Calculated properties

Within PBE, a two-dimensional structure of As2S3 is found to have a harmonic mean of the directional hole effective masses of 0.644 m_0. Within GLLB-SC, YScGa4N6 (space group Cm) (under biaxial strain of +2.4% in the (001) plane, other dimensions fixed) is found to have a harmonic mean of the directional hole effective masses of 1.915 m_0. GaAl2PAs2 (space group I-4m2) (under 2 GPa pressure) was studied in PBEsol, where its harmonic mean of the directional hole effective masses equals 0.230 m_0. ordered W0.75Mo0.25Se2 (space group Pmm2) (under 3 GPa pressure) was studied in PBE+D3(BJ), where its harmonic mean of the directional hole effective masses equals 0.775 m_0. ordered Sc0.5Al0.5N (space group P3m1) was studied in PBE (remark: doubtful), where its harmonic mean of the directional hole effective masses equals 7.358 m_0. When Ni2GeO4 (Fd-3m) is measured, the ordered moment is 2.2 μB (spinel, for Ni, neutron diffraction). Within PBEsol, Ni2GeO4 (space group Fd-3m) is found to have a harmonic mean of the directional hole effective masses of 1.623 m_0 and a maximum local spin moment of 1.538 μ_B. Within PBE, double perovskite Na2LiAlH6 (-2% uniaxial strain parallel to [110]) (remark: doubtful) is found to have a harmonic mean of the directional hole effective masses of 0.626 m_0. MgCd2ZnO4 (space group Amm2) was studied in PBE, where its harmonic mean of the directional hole effective masses equals 0.307 m_0. Within PBE, Li5PS4Cl2 (space group Amm2) (-1% biaxial strain in the (001) plane) is found to have a harmonic mean of the directional hole effective masses of 1.362 m_0, an elastic strain energy of 0.788 meV atom⁻¹ and a mean in-plane stress (negative in compression) of -0.674 GPa. ordered Sc0.5Ga0.5BN2 (space group P-42m) (+1.6% uniaxial strain parallel to [110]) was studied in PBEsol, where its harmonic mean of the directional hole effective masses equals 1.228 m_0, its elastic strain energy equals 2.252 meV atom⁻¹ and its uniaxial stress (+ tensile, − compressive) equals 5.146 GPa. Within GFN1-xTB (tight binding), wurtzite BN (under biaxial strain of +1.6% in the (11-20) plane, other dimensions fixed) is found to have a harmonic mean of the directional hole effective masses of 0.987 m_0, an elastic strain energy of 9.526 meV atom⁻¹ and a mean in-plane stress (negative in compression) of 15.63 GPa. ordered AlP0.75As0.25 (space group Cm) was studied in PBE+D3, where its harmonic mean of the directional hole effective masses equals 0.323 m_0. Within r2SCAN, LiBSiS4 (space group I-4) is found to have a harmonic mean of the directional hole effective masses of 0.609 m_0. Within PBE+D3, SrLaGaO4 (space group I4mm) is found to have a harmonic mean of the directional hole effective masses of 2.374 m_0. TaVO5 (space group P2_1/m) (uniaxially strained by -3% along [100], zero transverse strain) was studied in PBEsol, where its harmonic mean of the directional hole effective masses equals 2.146 m_0, its elastic strain energy equals 15.63 meV atom⁻¹ and its uniaxial stress (+ tensile, − compressive) equals -14.02 GPa. PbGeO2 (space group Pnma) (on the lattice of CdGeO2) was studied in GLLB-SC, where its harmonic mean of the directional hole effective masses equals 0.554 m_0. Within PBE, Mg2Hg2S3Se (space group R3m) is found to have a harmonic mean of the directional hole effective masses of 0.264 m_0. As measured, WSe2 (1H monolayer, P63/mmc) has a hole mass of 0.42 m_e (monolayer, doped, scanning SET compressibility). Within rVV10, 2H-WSe2 (space group P6_3/mmc) (remark: doubtful) is found to have a harmonic mean of the directional hole effective masses of 0.903 m_0. AgBiNF (space group P3m1) was studied in rev-vdW-DF2, where its harmonic mean of the directional hole effective masses equals 1.110 m_0. ordered InGa0.5Al0.5O3 (space group R3) was studied in PBE (remark: doubtful), where its harmonic mean of the directional hole effective masses equals 1.991 m_0. Within PBEsol+D3, Ca6GaN5 (space group P6_3/mcm) (using the Sr6GaN5 cell parameters) is found to have a harmonic mean of the directional hole effective masses of 2.420 m_0. Ge4N4OS (space group Cm) (biaxial ε∥ = -2%, (001) plane) was studied in LDA (remark: doubtful), where its harmonic mean of the directional hole effective masses equals 2.268 m_0. Within PBEsol, CaPbZr2O6 (space group P4mm) (remark: doubtful) is found to have a harmonic mean of the directional hole effective masses of 1.039 m_0. YScInN3 (space group P3m1) (-2% uniaxial strain parallel to [0001]) was studied in r2SCAN, where its harmonic mean of the directional hole effective masses equals 0.598 m_0. Mg3SSeTe (space group Imm2) was studied in LDA (remark: doubtful), where its harmonic mean of the directional hole effective masses equals 0.706 m_0. ScInSi2O7 (space group C2) was studied in LDA, where its harmonic mean of the directional hole effective masses equals 2.232 m_0. CuScSiO4 (space group I2_12_12_1) (under 3 GPa pressure) was studied in r2SCAN, where its harmonic mean of the directional hole effective masses equals 3.357 m_0. SrZrO3 (space group Imma) was studied in PBE (remark: doubtful), where its harmonic mean of the directional hole effective masses equals 2.268 m_0. Within PBE+D3(BJ), ordered WSe0.25S1.75 (space group Cm) (biaxial ε∥ = -0.8%, (100) plane) is found to have a harmonic mean of the directional hole effective masses of 0.695 m_0, an elastic strain energy of 2.220 meV atom⁻¹ and a mean in-plane stress (negative in compression) of -2.415 GPa. A two-dimensional structure of CdI2 was studied in r2SCAN (remark: doubtful), where its harmonic mean of the directional hole effective masses equals 0.650 m_0. Within WC, B1 NaI is found to have a harmonic mean of the directional hole effective masses of 0.756 m_0. ordered W0.25Mo0.75O3 (space group Pm) (+0.75% uniaxial strain parallel to [100]) was studied in rVV10, where its harmonic mean of the directional hole effective masses equals 1.779 m_0, its elastic strain energy equals 0.365 meV atom⁻¹ and its uniaxial stress (+ tensile, − compressive) equals 1.097 GPa.